According to MACE-MPA-0 (machine-learned potential), HfZr2SiO8 (space group I-4) has a V/N of 11.0 Å^3/atom.

At the SevenNet-0 (machine-learned potential) level, orthorhombic Ba$_2$OBr$_2$ (space group Cmmm, No. 65) shows a V/N of 31.8 Å^3/atom.

At the PET-OMAD-S (machine-learned potential) level, GaIn2PAs2 (space group P3m1) shows a V/N of 25.4 Å^3/atom.

At the PET-OMat-S (machine-learned potential) level, A15 Mo$_3$Os (-2.4% biaxial strain in the (001) plane) shows a V/N of 15.1 Å^3/atom. Experimentally, unstrained Mo3Os (Pm-3n) has a volume of 15.34 Å³/atom (diffraction).

According to CHGNet 0.3.0 (machine-learned potential), tetragonal SnCoPF (space group P4/mmm, No. 123) has a V/N of 17.1 Å^3/atom.

At the rSCAN level, wurtzite GaN (space group P63mc) shows a V/N of 11.7 Å^3/atom. In the lab, it shows a volume of 11.52 Å³/atom (diffraction).

At the r²SCAN level, orthorhombic ordered Sn$_{0.5}$Si$_{0.5}$O$_2$ (space group Cmmm, No. 65) shows a V/N of 9.8 Å^3/atom.

At the MACE-MPA-0 (machine-learned potential) level, CuGaOSe (space group R3m) (at 3 GPa) shows a V/N of 16.4 Å^3/atom.

According to rigid-ion Morse (force field), monoclinic CaNiSi$_2$O$_6$ (space group C2/c, No. 15) has a V/N of 11.2 Å^3/atom. In the lab, CaNiSi2O6 (C2/c) shows a volume of 10.89 Å³/atom (diffraction).

At the PBEsol+D3(BJ) level, hexagonal GaBNAs (space group P$\bar{6}$m2, No. 187) (at 0.5 GPa) (remark: doubtful: it relaxed to a cell whose proportions differ from the given one's by over 8%) shows a V/N of 15.9 Å^3/atom.

According to MACE-MPA-0 (machine-learned potential), monoclinic InGa$_5$N$_6$ (space group Cm, No. 8) (+3% uniaxial strain along [100]) has a V/N of 12.5 Å^3/atom.

At the GGA-PBEsol level, monoclinic CuCrO$_2$ (space group C2/m, No. 12) (-0.5% biaxial strain in the (001) plane) shows a V/N of 10.4 Å^3/atom. In the lab, unstrained CuCrO2 (R-3m) shows a volume of 10.91 Å³/atom (diffraction).